First-principles data

DFT-r2SCAN run on alpha-aluminum(III) oxide [R-3c], no spin finished: computed least direct gap = 7.14 eV; vs experiment: Al2O3 (R-3c): band gap = 9.0 eV
DFT-HSE06 run on BaS2Zn [Pnma] finished: computed least direct gap = 2.87 eV, computed band gap with spin-orbit coupling = 2.86 eV
DFT-HSE06 run on O12SnV4 [C2] finished: computed least direct gap = 4.34 eV
HSE06+D3 run on As2CuGa3Se2 [P-4m2] finished: computed least direct gap = 1.16 eV, computed band gap with spin-orbit coupling = 1.08 eV, density = 5.57 g/cm³, energy above competing phases = 12 meV/atom
DFT-HSE06 run on PbTi2O6 [Pbcn] finished: computed least direct gap = 3.52 eV, density = 6.62 g/cm³, energy above competing phases = 35 meV/atom
HSE06+D3 run on Cu2GeS2Te2Zn [C2] finished: computed least direct gap = 1.26 eV, computed band gap with spin-orbit coupling = 1.17 eV, density = 5.58 g/cm³, energy above competing phases = 40 meV/atom
DFT-HSE06 run on Mg3MoO6 [R-3] finished: computed least direct gap = 3.94 eV, computed band gap with spin-orbit coupling = 3.81 eV
DFT-HSE06 run on Se2TeZn3 [Cc] finished: computed least direct gap = 2.28 eV, computed band gap with spin-orbit coupling = 2.09 eV
r2SCANh run on AlBi7Ca12Ge12O48 [R-3] finished: computed least direct gap = 4.01 eV, computed band gap with spin-orbit coupling = 3.43 eV, density = 5.65 g/cm³, energy above competing phases = 45 meV/atom
DFT-HSE06 run on Ca2N3P [Cmce] finished: computed least direct gap = 3.93 eV, density = 3.39 g/cm³, energy above competing phases = -220 meV/atom
HSEsol run on TiGe2O6 [P42/mnm] finished: computed least direct gap = 3.27 eV, computed band gap with spin-orbit coupling = 3.27 eV, density = 5.65 g/cm³, energy above competing phases = 38 meV/atom
DFT-HSE06 run on Ag3CsDy2Te5 [Cmcm] (remark: 4f levels left out) finished: computed least direct gap = 1.76 eV, computed band gap with spin-orbit coupling = 1.44 eV
DFT-HSE06 run on Bi4GeS7 [P-3m1] finished: computed least direct gap = 1.26 eV, computed band gap with spin-orbit coupling = 0.67 eV
DFT-HSE06 run on calcium tantalum gallium silicate [P321] finished: computed least direct gap = 5.99 eV, computed band gap with spin-orbit coupling = 5.87 eV, density = 4.60 g/cm³, energy above competing phases = -6 meV/atom; vs experiment: density = 4.63 g/cm³ (langasite type, single crystal, 298 K)
DFT-HSE06 run on matlockite-type BaBrF [P4/nmm] finished: computed least direct gap = 6.06 eV; vs experiment: optical gap = 7.6 eV (excitation spectrum threshold)
DFT-HSE06 run on CuS3SrY [Pnma] finished: computed least direct gap = 2.24 eV
DFT-HSE06 run on Na2Se3Sn2 [I213] finished: computed least direct gap = 1.30 eV, computed band gap with spin-orbit coupling = 1.07 eV
HSE06+D3 run on ordered Mg0.8Zn0.2O [C2/m] finished: computed least direct gap = 6.12 eV, density = 4.45 g/cm³, energy above competing phases = 14 meV/atom
DFT-r2SCAN run on α′-digallium trisulfide [Cc] finished: computed least direct gap = 2.31 eV; vs experiment: band gap = 3.2 eV
r2SCAN+rVV10 run on TiGeO4 [P-421m] finished: computed least direct gap = 1.95 eV
DFT-HSE06 run on PrTe2Tl [R-3m] (remark: 4f levels left out) finished: computed least direct gap = 1.81 eV
r2SCANh run on Ag2BaO2 [I41/amd] finished: computed least direct gap = 2.92 eV, density = 6.92 g/cm³, energy above competing phases = -8 meV/atom
DFT-HSE06 run on BaHgSe2 [Pmc21] finished: computed least direct gap = 1.64 eV, computed band gap with spin-orbit coupling = 1.50 eV; vs experiment: band gap = 1.56 eV (optical diffuse reflectance spectroscopy)
DFT-HSE06 run on Ca2O10Si2TiZr [P-1] finished: computed least direct gap = 5.09 eV